Q: What does DFT (PBEsol) give for In3Ga2Te5 (I4/mmm, no. 139)?
A: The density of states within about 0.2 eV of the Fermi energy is 0.417 states/eV per atom.

Task: estimate the DFT (r2SCAN) result for a neutral Zr vacancy (3-fold site) in Zr4AlN2 (Cmcm, no. 63) (28-atom cell).
Answer: density of states within about 0.4 eV of the Fermi energy 0.380 states/eV per atom

Q: What does optPBE-vdW give for a neutral S vacancy (site 2 of 2) in strontium thioaluminate (Cccm, no. 66) (28-atom cell, from the pure elements)?
A: The defect formation energy is 3.86 eV.

Task: estimate the PBEsol+DMFT result for ZrNi2Sn (P63/mmc, no. 194).
Answer: largest local d moment surviving at long times in the paramagnet 0.077 Bohr magnetons, max. d-shell μ_inst 1.000 Bohr magnetons and quasiparticle mass enhancement 1.228

Q: What does r²SCAN+SOC give for Au at the Ag position (next to 12 Ag) in PtAg4 (R-3m, no. 166) (1 in 28)?
A: The density of states within about 0.4 eV of the Fermi energy is 0.321 states/eV per atom.

Task: estimate the DFT (r2SCAN) result for the (100) surface of RbLiBr2 (Immm) (10.7 Å film).
Answer: E_vac − E_CBM 1.47 eV

Task: estimate the hybrid DFT (HSE06) result for Sn at the Ti position in Ti2In5 (P4/mbm, no. 127) (1 in 8).
Answer: density of states within about 0.4 eV of the Fermi energy 0.451 states/eV per atom

Q: What does PBEsol+D3 give for a (010)-oriented surface of orthorhombic silver indium selenide (12.8 Å film)?
A: The calculated E_g^dir is 0.773 eV.
In the lab, bulk AgInSe2 (I-42d) shows a band gap of 1.24 eV (single crystal, 80 K, optical absorption edge).

Q: What does DFT (r2SCAN) give for a neutral Sb vacancy in Al3AsSb2 (I-4m2, no. 119) (54-atom cell)?
A: The average outward movement of the atoms coordinating the defect site is -0.269 Å and the largest displacement of a host atom is 0.602 Å.

Q: What does vdW-DF-cx give for Ga at the B position in PdNi2B (Cmcm, no. 63) (1 in 6) (remark: doubtful: it includes the strain energy of another functional's geometry)?
A: The substitutional energy is 0.92 eV.

Q: What does N12 give for a (11-20)-oriented surface of Zr6AlN (R-3, no. 148) (4.2 Å film) (remark: doubtful: it includes the strain energy of another functional's geometry)?
A: The specific surface energy is 1.94 J/m^2.

Task: estimate the DFT (PBEsol) result for a neutral In antisite on the Sn site in In9Sn2Bi (P4/mmm, no. 123) (24-atom cell).
Answer: density of states within about 0.4 eV of the Fermi energy 0.496 states/eV per atom